Computed values

Crystal	Space group	System	Theory	Remark	Calculated E_gap [eV]	measured
half-Heusler yttrium platinum antimonide	-	-	GW (G0W0@PBE)	-	0.74	band gap 0.16 eV (high-temperature resistivity)
B1 sodium fluoride	-	-	GW (G0W0@PBE)	-	10.56	band gap 11.0 eV
niobium carbide	P-6m2	-	r²SCAN	-	0.00	NbC (phase not stated): band gap 0 eV (a metal, no gap)
BAl2P3	P3m1	-	PBEsol+D3(BJ)	-	0.75	-
ZnHgS2	P-4m2	-	PBE0@PBE	-	2.26	-
platinum(II) sulfide	P42/mmc	-1.5% biaxial strain parallel to (001)	PBEsol	-	0.41	unstrained PtS (P42/mmc): band gap 1.4 eV (powder, diffuse reflectance)
γ-CuBr	F-43m	at 1 GPa	PBEsol	-	0.47	CuBr (zincblende, F-43m) at ambient pressure: band gap 3.07 eV (4 K, two-photon absorption)
B3 zinc oxide	-	+4.5% biaxial strain in (111), no Poisson relaxation	GW (G0W0@PBE)	-	1.42	unstrained ZnO (zinc blende, F-43m): band gap 3.27 eV
In2AlAsSb2	I-4m2	-	r²SCAN	-	0.45	-
HfSiC2	R3m	-	GW (G0W0@PBE)	-	1.62	-
YGaN2	P-4m2	pressurized to 7.5 GPa	GW (G0W0@LDA)	-	1.43	-
cubic lithium antimonide	-	-1.5% strain applied along the [111] axis	r²SCAN	-	1.10	unstrained Li3Sb (β, Fm-3m): band gap 1.25 eV
BN	F-43m	+3% biaxial strain in the (110) plane, other dimensions held	HSE06@PBE	-	5.62	unstrained BN (zincblende, F-43m): band gap 6.4 eV (300 K, indirect)
GaAl3N4	P-4m2	[001] axis strained by +3%, remaining dimensions unchanged	HSE06@PBE	-	4.43	Al0.75Ga0.25N (alloy, wurtzite, P63mc): band gap 5.25 eV (film, 300 K, deep-UV photoluminescence)
SiC	P3m1	+0.75% biaxial strain in the (0001) plane	PBE0@PBE	-	2.15	unstrained SiC (8H, P63mc): band gap 2.86 eV (indirect, exciton gap)
inverse perovskite Sr3PbO	-	-	r²SCAN	doubtful: so small a gap may close between the k-points	0.06	-
inverse perovskite lithium barium fluoride	-	pressurized to 4 GPa	GW (G0W0@PBE)	-	9.95	LiBaF3 (Pm-3m) at ambient pressure: band gap 9.8 eV
Ta3Au	Pm-3n	fixed Zr3Au cell	PBEsol	-	0.00	unstrained Ta3Au (A15, Pm-3n): band gap 0 eV (a metal, no gap)
zircon-type yttrium arsenate	-	-	HSE06@PBE	-	5.84	-
ScAlN2	R-3m	-1.6% biaxial strain parallel to (0001)	PBEsol	-	0.64	-
β-cristobalite silica	I-42d	-2% strain applied along the [001] axis	PBE0@PBE	-	8.44	unstrained SiO2 (phase not stated): band gap 9.0 eV (300 K)
lanthanum oxychloride	P4/nmm	-	PBEsol+D3	-	3.88	-
CoCuIn2	Fm-3m	-	PBE	-	0.00	-
RbO3Br	R3m	+1% biaxial strain in (0001), no Poisson relaxation	PBEsol	-	3.78	-
HfTiSi	F-43m	-	PBEsol	-	0.00	-
fcc aluminum	-	pressurized to 20 GPa	PBEsol	-	0.00	Al (Fm-3m) at ambient pressure: band gap 0 eV (a metal, no gap)
diamond cubic Si	Fd-3m	at 2 GPa	PBE0@PBE	-	1.69	Si (adamantine, Fd-3m) at ambient pressure: band gap 1.12 eV (300 K)
nickeline (nickel arsenide)	P63/mmc	-2% biaxial strain parallel to (0001)	revPBE	-	0.00	unstrained NiAs (niccolite, P63/mmc): band gap 0 eV (metallic, no gap)
TiMoCo6	P-6m2	-	BLYP	-	0.00	-
ZnTe	F-43m	-	HSE06@PBE	-	2.20	band gap 2.26 eV (bulk)
hexagonal Li3P	P63/mmc	+1% biaxial strain in the (11-20) plane	HSEsol	-	1.24	-
zinc-blende indium antimonide	F-43m	-	PBEsol0	-	0.73	band gap 0.17 eV (zincblende, 300 K)